orthorhombic VTe in Cmcm, same cell size and shape as VSe by r2SCAN meta-GGA -> magnetic moment 0.00 μ_B/atom
hexagonal TiGe in P6_3/mmc, starting prototype: wurtzite by DFT (PBEsol) -> enthalpy of formation -0.16 eV/atom
Ge5Si3 in Pmm2, +1.5% uniaxial strain along [100], other dimensions held by vdW-DF-cx -> computed minimum direct band gap 0.466 eV
cubic InLi in Pm-3m by DFT-LDA (remark: doubtful) -> density of states within about 0.2 eV of the Fermi energy 0.280 states/eV per atom
trigonal Pb5Ge11 in P3m1, +3% biaxial strain in (0001), no Poisson relaxation by r2SCAN meta-GGA -> direction-averaged in-plane stress σ_ip (positive for tension) 3.082 GPa
MoHfSe2Te2, 2D slab by WC (remark: doubtful: differences from other cells or methods may come from unequal k-meshes, smearings or other settings) -> magnetic moment 0.00 μ_B/atom
TaNb3C3 in R3m, +0.5% biaxial strain in the (0001) plane by DFT (PBE) -> density of states within about 0.2 eV of the Fermi energy 0.355 states/eV per atom, strain-induced change in total energy 1.032 meV/atom, direction-averaged in-plane stress σ_ip (positive for tension) 2.630 GPa
TiNi2Cu in Fm-3m, on the lattice of TiNi2Au by DFT (PBEsol) -> computed band gap E_g 0.00 eV
tetragonal ordered BaHf0.5Zr0.25Ti0.25O3 in I4mm, uniaxial strain ε = -1% along [100] by DFT (PBE) -> average volume per atom 14.4 Å^3/atom
tetragonal NbNaO2S in P4/mmm by SCAN (remark: doubtful) -> harmonic mean of the directional hole effective masses 0.481 m_e
monoclinic ordered Mg0.375Zn0.625O in Pm, uniaxial strain ε = +1% along [001] by DFT (PBEsol) -> average volume per atom 11.9 Å^3/atom
orthorhombic CuAuSb in Pmm2 by DFT (PBEsol) -> computed band gap E_g 0.00 eV
WC in R3m, -2.4% biaxial strain in the (0001) plane by r2SCAN meta-GGA -> density of states within about 0.2 eV of the Fermi energy 0.355 states/eV per atom, mean magnitude of the group velocity on the Fermi surface 4.831 10⁵ m/s
2H-WTe2, under biaxial strain of -4.5% in the (0001) plane by PBE+rVV10L -> strain-induced change in total energy 54.63 meV/atom, direction-averaged in-plane stress σ_ip (positive for tension) -8.239 GPa
Mg3ZnO4 in P4/mmm by PET-OMat-S+D3(BJ) (machine-learned potential) -> average volume per atom 9.5 Å^3/atom
monoclinic ordered W0.5Mo0.5SSe in Pm, under biaxial strain of -3% in the (001) plane by revPBE -> computed band gap E_g 0.89 eV; vs measured: W0.5Mo0.5SSe (alloy, P63/mmc): optical gap 1.74 eV (nanostructure, UV-Vis absorbance)
graphane (CH) in P-3m1, sheared by +1.5% between the [11-20] and [1-100] axes by HSE06@PBE -> computed band gap E_g 4.79 eV
Al5P2As2Sb in I-4m2 by HSE06+D3(BJ) -> computed band gap E_g 1.61 eV
monoclinic ordered Mg0.375Cd0.125Zn0.5O in Pm, under biaxial strain of +2.4% in the (001) plane by r2SCAN+D4 -> computed minimum direct band gap 1.812 eV
orthorhombic PbCd3S4 in Amm2 by DFT (PBEsol) -> cell parameter a 4.171 Å, b lattice parameter 8.793 Å, ρ 5.181 g/cm^3, mean nearest-neighbour distance 2.560 Å
TeMoO6, 2D slab, under an in-plane biaxial strain of +3% by DFT (PBEsol) (remark: doubtful) -> E_vac − E_F 7.70 eV
monoclinic ordered Sn0.25Ge0.5Si0.25O2 in Pm, uniaxial strain ε = -4.5% along [010] by DFT (PBEsol) -> average volume per atom 9.5 Å^3/atom
LiSbSe2 in Cm, +3% biaxial strain in the (001) plane, other dimensions held by DFT-LDA -> strain-induced change in total energy 14.76 meV/atom, direction-averaged in-plane stress σ_ip (positive for tension) 3.239 GPa
tetragonal Al2LuLaO6 in P4/mmm by DFT-LDA -> ρ 7.741 g/cm^3, mean nearest-neighbour distance 1.978 Å, cell parameter a 3.679 Å, c 7.349 Å, Lu-site bond length averaged over the 12 nearest neighbours 2.569 Å